When CaPbTi₂O₆ [Pmm2, no. 25] is calculated with PBE0, the computed band gap is 4.73 eV.
When Ge₅C [I4̄m2, no. 119] is calculated with SCAN, the computed band gap is 0.00 eV.
When SrZnSeTe [R3m, no. 160] (with the lattice vectors of CdZnSeTe) is calculated with DFT (PBE), the computed band gap is 0.99 eV.
We ran HSE06@PBE on InGaAl₄N₆ [Cm, no. 8] (under biaxial strain of -0.8% in the (100) plane) and found that its computed band gap is 3.73 eV.
We ran GFN1-xTB (tight binding) on ordered W₀.₇₅Mo₀.₂₅SSe [Cm, no. 8] (under biaxial strain of -1.6% in the (100) plane) and found that its computed band gap is 1.42 eV.
Experimentally, AlAs (zinc blende, F-43m) at ambient pressure has a band gap of 2.1 eV (photoresponse of surface barrier contact). We ran rev-vdW-DF2 on AlAs [P63/mmc] (at 2 GPa) and found that its computed band gap is 0.00 eV.
We ran r²SCANh on ordered Sc₀.₅In₀.₅N [R3̄m, no. 166] (under biaxial strain of -1% in the (0001) plane) and found that its computed band gap is 2.93 eV.
When CsCuH2O2 [C2] is calculated with HSE06 hybrid DFT, the computed band gap is 4.12 eV.
We ran HSE06@PBE on Hf3ZrO8 [P4/mmm] and found that its computed band gap is 5.37 eV.
When ZrTa₃Si₄ [Pmm2, no. 25] is calculated with MS2, the computed band gap is 0.00 eV.
When SnAsGe₂ [Pmm2, no. 25] (at 8 GPa) is calculated with DFT (PBEsol), the computed band gap is 0.00 eV.
When LuVS₄ [I4₁/amd, no. 141] (uniaxial strain ∥ [110]: -3%) is calculated with rSCAN, the computed band gap is 0.78 eV.
We ran HSE06@PBE on Ga₃Al₃P₄As₂ [Pmm2, no. 25] and found that its computed band gap is 2.00 eV.
We ran DFT (PBEsol) on Co₃Cu₃Sn₂ [Pmm2, no. 25] (uniaxial strain ∥ [100]: -2.4%) and found that its computed band gap is 0.00 eV.
We ran HSE06 hybrid DFT on ordered WS₀.₅Se₁.₅ [P3m1, no. 156] (uniaxial strain ∥ [11̄00]: -0.75%) and found that its computed band gap is 1.40 eV.
In experiments on YNbO4 (C2/c) at ambient pressure, the band gap is 4.1 eV. We ran DFT (PBEsol) on YNbO₄ (yttrium orthoniobate) [Cmmm, no. 65] (at 1.5 GPa) and found that its computed band gap is 2.33 eV.
As measured, unstrained C (diamond, Fd-3m) has a band gap of 5.4 eV (300 K). We ran rev-vdW-DF2 on C [R-3m] (+1.2% biaxial strain in the (0001) plane) and found that its computed band gap is 0.00 eV.
We ran PBE0@PBE on InAl₂N₃ [P3m1, no. 156] (-4.5% biaxial strain in (0001), no Poisson relaxation) and found that its computed band gap is 2.95 eV.
We ran DFT (PBE) on Sr4Sb2O [I4/mmm] (on the lattice of Ba4Sb2O) and found that its computed band gap is 1.05 eV.
When a 2D sheet of HfZrO₃Te (uniaxial strain εxx = +1%, x ∥ shortest lattice vector) is calculated with HSE06@PBE, the computed band gap is 1.30 eV.
When a 2D sheet of CrNbS₄ (with the lattice vectors of CrNbSe₄) is calculated with optB86b-vdW, the computed band gap is 0.00 eV.
We ran HSE06@PBE on BaSr₂MgGe₂O₈ [P3̄m1, no. 164] (with the lattice vectors of BaSr₂MgSi₂O₈) and found that its computed band gap is 5.77 eV.
We ran rev-vdW-DF2 on GeC (germanium carbide) [P6₃/mmc, no. 194] and found that its computed band gap is 0.00 eV.
We ran DFT (PBE) on ordered Ge₀.₅Sn₂.₅N₄ [Pm, no. 6] (under biaxial strain of +1% in the (001) plane) (remark: doubtful: the gap is so narrow that the bands may be crossed or inverted) and found that its computed band gap is 0.10 eV.
We ran r2SCAN meta-GGA on Al₂GaAs₃ [I4̄m2, no. 119] and found that its computed band gap is 1.77 eV.
When Li2HOCl [Pnma] (+1.2% biaxial strain in the (001) plane) is calculated with HSE06@PBE, the computed band gap is 6.93 eV.
We ran HSE06 hybrid DFT on CsRbPdHgI₆ [P4₂/mmc, no. 131] and found that its computed band gap is 1.89 eV.
We ran HSEsol on SrPbHf₂O₆ [P4/mmm, no. 123] and found that its computed band gap is 4.55 eV.
When InPtZn [Imma, no. 74] (uniaxial strain ∥ [001]: +1.2%) is calculated with DFT (PBEsol), the computed band gap is 0.00 eV.
When Mg6ZnO7 [C2/m] (+1% biaxial strain in the (100) plane, other dimensions held) is calculated with DFT (PBEsol), the computed band gap is 3.52 eV.
When ordered Mg₀.₅Zn₀.₅In₂O₄ [F4̄3m, no. 216] is calculated with HSE06@PBE, the computed band gap is 2.97 eV.
When Sr₂BiNbO₆ [Amm2, no. 38] is calculated with DFT-LDA, the computed band gap is 0.75 eV.